Calculations on GaAl4P5 (Imm2) (+0.5% uniaxial strain along [010]) with GFN1-xTB (tight binding) yield a volume per atom of 21.7 Å^3/atom.

With PBEsol, we obtain for trigonal GaCuS2 (P3m1) a volume per atom of 16.7 Å^3/atom. Experiment gives GaCuS2 (I-42d) a volume of 18.75 Å³/atom (diffraction).

Calculations on trigonal WMoSe4 (P-3m1) (P = 3 GPa) with rev-vdW-DF2 yield a cell parameter a of 3.271 Å, a c of 25.19 Å, a D_calc of 8.477 g/cm³, a mean distance to the closest neighbouring atom of 2.531 Å, a minimum first-shell distance around Mo of 2.528 Å and a longest Mo bond length in the first coordination shell of 2.528 Å.

With PBE, we obtain for tetragonal WCrO6 (P4/nmm) a volume per atom of 15.2 Å^3/atom.

With PBE, we obtain for cubic Ru2Cu (Fm-3m) (lattice parameters set to Al2Cu values) (remark: without LO-TO splitting) a top zone-centre optical mode of 256 cm⁻¹.

With PW91, we obtain for ZnMn2Se4 (Fd-3m) (+0.5% uniaxial strain along [001]) a density of states within about 0.4 eV of the Fermi energy of 0.414 states/eV per atom, a DOS spin polarization near EF of 61.12 % and a maximum site-projected spin moment of 3.761 μ_B.

Calculations on trigonal WMo2 (P-3m1) (+1.5% [0001] uniaxial strain) with PBE yield a density of states within about 0.2 eV of the Fermi energy of 0.573 states/eV per atom, an average vF of 7.275 10⁵ m/s, a strain-induced change in total energy of 3.130 meV atom⁻¹ and a uniaxial stress (+ tensile, − compressive) of 4.267 GPa.

With PBEsol, we obtain for phenacite-type trigermanium tetranitride (biaxially strained by -3.6% in the (0001) plane, cell otherwise fixed) a strain-induced change in total energy of 47.88 meV atom⁻¹ and an average in-plane stress (tensile positive) of -18.31 GPa.